Calculated properties

Calculations on ordered SnSe$_{0.4}$Te$_{0.6}$ in R$\bar{3}$m (+1.2% uniaxial strain along [0001]) with r2SCAN meta-GGA yield a volume per atom of 30 Å^3/atom.
Calculations on zirconium(IV) silicate in C2 (at 4 GPa) with vdW-DF-cx yield a volume per atom of 14 Å^3/atom. In experiments on ZrSiO4 (I41/amd) at ambient pressure, the volume is 10.93 Å³/atom (diffraction).
Calculations on CuNiIrRu in Pmm2 (-0.5% uniaxial strain along [100]) with PET-OMat-S (machine-learned potential) yield a volume per atom of 13 Å^3/atom.
Calculations on cadmium monoxide in F$\bar{4}$3m (+1.5% biaxial strain in the (001) plane) with DFT-LDA yield a volume per atom of 16 Å^3/atom. As measured, unstrained CdO (Fm-3m) has a volume of 12.94 Å³/atom (diffraction).
With SevenNet-0 (machine-learned potential), we obtain for Ag2ZnSnS4 in I-42m a volume per atom of 24 Å^3/atom.
Calculations on Al$_2$O$_2$Se in I4/mmm with SevenNet-0 (machine-learned potential) yield a volume per atom of 12 Å^3/atom.
Calculations on RhAgCu2 in Pmm2 with GGA-PBEsol yield a volume per atom of 13 Å^3/atom.
Calculations on tantalum monophosphide in I4$_1$md with PET-MAD-S 1.6 (machine-learned potential) yield a volume per atom of 16 Å^3/atom.
Calculations on Zr4AlInN2 in P-6m2 with GGA-PBEsol yield a volume per atom of 17 Å^3/atom.
With r2SCAN meta-GGA, we obtain for Al$_8$Ni$_4$Co$_3$Rh in P4/mmm (+2.4% uniaxial strain along [001]) a volume per atom of 12 Å^3/atom.
Calculations on layered TiLiO$_2$ with GGA-PBEsol yield a volume per atom of 9 Å^3/atom.
Calculations on Cs2PtC2 in P-3m1 with GGA-PBE yield a volume per atom of 30 Å^3/atom. When Cs2PtC2 (P-3m1) is measured, the volume is 28.71 Å³/atom (diffraction).